Computed values

barium pernitride (C2/c); r2SCAN; calculated band gap: 0.00 eV
cubic perovskite calcium titanate; r2SCAN; calculated band gap: 2.33 eV [experiment: CaTiO3 (Pnma): band gap = 3.4 eV (single crystal)]
PZT 50/50 (R3m); r2SCAN; calculated band gap: 3.00 eV
ZnSnAs0.208P1.792 (I-42d), random alloy; HSE06; calculated band gap: 1.62 eV
Sc₂Te₀.₇₅Se₂.₂₅ (Fddd), random solid solution; HSE06; calculated band gap: 1.07 eV
Ni₀.₆₆₇Mn₂.₃₃₃V₂O₈ (Cmce), random solid solution; HSE06; calculated band gap: 2.90 eV
CuFMnO₃ (Imma); r2SCAN; calculated band gap: 0.00 eV
V₁.₇₅Ga₀.₂₅O₃ (C2/c), random solid solution; HSE06; calculated band gap: 2.23 eV
Mg₀.₇₅₄Zn₀.₂₄₆O (Fm3̄m), random solid solution; HSE06; calculated band gap: 5.03 eV
B₀.₆₂₅Ga₀.₃₇₅N (P6₃/mmc), random solid solution; HSE06 (remark: The cell didn't keep the structure that is given, since its atoms moved up to 1.1 Å from their sites, so its values are those of a distorted form); calculated band gap: 4.16 eV
Ba₀.₇Ca₁.₃CuO₃ (Immm), random solid solution; HSE06; calculated band gap: 2.98 eV
DyCuAs2 (P4/nmm); r2SCAN (remark: 4f levels left out); calculated band gap: 0.00 eV
Ge₀.₅Pt₀.₅O₂ (P4₂/mnm), random solid solution; HSE06 (remark: The cell didn't keep the structure that is given, since the atoms of one kind of site moved 0.14 Å together, so its values are those of a distorted form); calculated band gap: 2.60 eV
Ba0.25Ca0.75WO4 (I41/a), random alloy; HSE06; calculated band gap: 5.84 eV
Cu₂MgSiSe₂S₂ (Pmn2₁), random solid solution; HSE06; calculated band gap: 2.55 eV
V₀.₅Cr₁.₅O₃ (R3̄c), random solid solution; HSE06; calculated band gap: 2.78 eV
Y₀.₅La₁.₅O₃ (Ia3̄), random solid solution; HSE06; calculated band gap: 5.00 eV
Ce₂I₃N (C2/m); r²SCAN+rVV10; calculated band gap: 0.17 eV
C₃Nb₂Zr₂ (C2/m); r2SCAN; calculated band gap: 0.00 eV
ordered ReSe₁.₅S₀.₅ (P1̄); r²SCAN+rVV10; calculated band gap: 1.20 eV
Ba₀.₇₅₄Sr₀.₂₄₆O (Fm3̄m), random solid solution; HSE06; calculated band gap: 3.56 eV
Ga₀.₆₃₃B₀.₃₆₇N (P6₃mc), random solid solution; HSE06 (remark: The cell didn't keep the structure that is given, since its atoms lie 0.28 Å (rms) from their sites, so its values are those of a distorted form); calculated band gap: 3.94 eV
PtSe0.486S1.514 (P-3m1), random alloy; HSE06; calculated band gap: 0.94 eV
Ga0.733As0.267P (F-43m), random alloy; HSE06 (remark: The cell didn't keep the structure that is given, since its atoms moved up to 0.9 Å from their sites and it was strained by 7%, so its values are those of a distorted form); calculated band gap: 0.74 eV